Simulation summary

Compound	Space group	Case	expt.	Method	Result
CsBe2UF8	R32	-	-	r²SCAN+U	conduction-band effective mass 2.80 mₑ
Sm2Co5Ga2	R-3m	-	-	r²SCAN	density of electronic states at εF 0.56 per eV per atom
C20H12CuN2O4	C2/c	-	-	r²SCAN+rVV10	conduction-band effective mass 13.00 mₑ
MgBr2·6H2O	C2/m	-	-	r²SCAN+rVV10	magnesium electric field gradient (Vzz) -0.154 ×10²¹ V/m²; Mg quadrupolar asymmetry parameter ηQ 0.40; abs(CQ) for Mg 0.743 MHz; highest NQR transition frequency for Mg 0.216 MHz; bromine electric field gradient (Vzz) 4.58 ×10²¹ V/m²; Br quadrupolar asymmetry parameter ηQ 0.17
ordered Hf0.5Zr0.5Fe	P4/mmm	-	-	r²SCAN	hafnium electric field gradient (Vzz) 1.56 ×10²¹ V/m²; Hf quadrupolar asymmetry parameter ηQ 0.00; abs(CQ) for Hf 127 MHz; highest NQR transition frequency for Hf 27.3 MHz; zirconium electric field gradient (Vzz) 1.84 ×10²¹ V/m²; Zr quadrupolar asymmetry parameter ηQ 0.00
Yb3Rh3Ga8	Immm	-	-	r²SCAN	bare intraband plasma frequency ħω_p 2.99 eV; minimum Drude plasma frequency over polarization directions 2.37 eV; lowest bulk plasmon energy 14.49 eV; negative of the ratio of the real to the imaginary part of the permittivity at 633 nm 0.10; solar energy absorption of an opaque layer 40 %; light transmittance τv of a 10 nm layer 28 %
AuAsSe	Pca21	-	-	r²SCAN+rVV10	G 20.1 GPa; tensile modulus 52.3 GPa; negative ratio of transverse to axial strain 0.30; D_calc 8.33 g/cm3; bulk modulus B 33.8 GPa; A^U 6.7
SmAsO4	I41/amd	-	-	r²SCAN	hole effective mass mh* in the (001) plane 2.5 mₑ; mh* along c 5.7 mₑ
NdDy3S6	P21/m	-	-	r²SCAN	energy spacing of the two uppermost valence bands 0.34 eV
Pd5CuGa6	Cmmm	-	-	r²SCAN	400–700 nm absorption cross section per volume of a sphere in water in the small-particle limit 24 μm²/μm³; 700–1350 nm absorption cross section per volume of a sphere in water in the small-particle limit 3.9 μm²/μm³
BaAg2Hg2O4	P4/nbm	-	-	r²SCAN	in-plane (ab) electron effective mass 0.35 mₑ; electron mass parallel to the c-axis 0.33 mₑ
Ba5Pu2O12	P-1	-	-	r²SCAN+U	Pu spin moment magnitude (with SOC) 1.14 μ_B
CsRbRuF6	P312	-	-	r²SCAN	nearest-neighbour Ru–F distance 1.93 angstrom; nearest-neighbour Rb–F distance 2.75 angstrom; nearest-neighbour Cs–F distance 3.04 angstrom
Pt3Ge	C2/m	-	-	r²SCAN	nearest-neighbour Pt–Ge distance 2.43 angstrom
CuFeCm2O6	P21/c	-	-	r²SCAN+U shifted to the HSE06 gap	n (E ∥ b, λ = 589 nm) 3.44; refractive index at 589 nm for light polarized at 9° to a 3.22; index of refraction at 589 nm almost perpendicular to the ab-plane 3.80
CaMg2Cu9	P63/mmc	-	-	r²SCAN	imaginary dielectric function ε2 (interband only) at 3 eV 6.9; imaginary dielectric function ε2 (interband only) at 5 eV 4.4
Ag2PO4	P-1	-	-	r²SCAN	bulk modulus B 63 GPa
Cs2CeSc2Se6	C2/m	-	-	r²SCAN+rVV10	44 component of the elastic stiffness tensor in Voigt notation 15.1 GPa; 55 component of the elastic stiffness tensor in Voigt notation 14.6 GPa; 66 component of the elastic stiffness tensor in Voigt notation 22.6 GPa; 15 component of the elastic stiffness tensor in Voigt notation -6.0 GPa; 25 component of the elastic stiffness tensor in Voigt notation 7.6 GPa; 35 component of the elastic stiffness tensor in Voigt notation 0.3 GPa
La3Rh8Au	R-3m	-	-	r²SCAN	density of states at the Fermi level with spin-orbit coupling 0.71 per eV per atom
Na3N	P6/mmm	-	Na3N (Pm-3m): volume 26.37 Å³/atom (293 K, diffraction)	r²SCAN	mean atomic volume 19.9 Å³ per atom
CdVI4	C2/m	-	-	HSE06	calculated band-gap energy 2.73 eV
Y3Al2Ge4	P-1	-	-	r²SCAN	absorptive part ε2 of the interband dielectric function averaged from 800 to 2500 nm 36
C6H17BClN	P21	-	-	r²SCAN+rVV10	2p-projected electron count per N site in the occupied bands 3.4; N 2p-band center vs. VBM (occupied states) -5.50 eV; 3p-projected electron count per Cl site in the occupied bands 5.4; Cl 3p-band center vs. VBM (occupied states) -1.35 eV
ScRuSb	Pnma	121Sb Mössbauer spectrum	-	r²SCAN	Sb isomer shift relative to InSb 2.59 mm/s; quadrupole coupling eQV_zz at the Sb site -3.89 mm/s; antimony electric field gradient (Vzz) 8.87 ×10²¹ V/m²; Sb quadrupolar asymmetry parameter ηQ 0.10